Computed values

| Formula | Symmetry | Case | Functional | Average volume per atom [Å³ per atom] | observed |
|---|---|---|---|---|---|
| MgCdZn2O4 | Pmm2 | - | MACE-MPA-0 (machine-learned potential) | 13.3 | - |
| sodium lithium sulfide Na<sub>3</sub>LiS<sub>4</sub> | #164 | ε<sub>biax</sub> = -1.2% in the (0001) plane | GGA-PBEsol | 19.8 | - |
| C<sub>3</sub>N<sub>4</sub>Ti<sub>7</sub> | #107 | at a pressure of 3 GPa | LAK | 9.9 | - |
| tungsten molybdenum oxide W<sub>2</sub>MoO<sub>9</sub> | #65 | ε<sub>biax</sub> = -0.75% in the (001) plane | GGA-PBEsol | 14.8 | - |
| intermetallic NaAg<sub>2</sub> | #227 | - | GGA-PBEsol | 20.1 | volume = 20.72 Å³/atom (diffraction) |
| Se | #152 | ε<sub>biax</sub> = +3% in the (0001) plane | PET-OMat-S+D3(BJ) (machine-learned potential) | 26.4 | unstrained Se (P3121): volume = 26.10 Å³/atom (diffraction) |
| intermetallic PdRuFe<sub>4</sub> | #67 | - | GGA-PBE | 13.0 | - |
| Ga3Al2Sb5 | R3m | +4.5% biaxial strain in the (0001) plane | PET-MAD-S 1.6 (machine-learned potential) | 31.2 | - |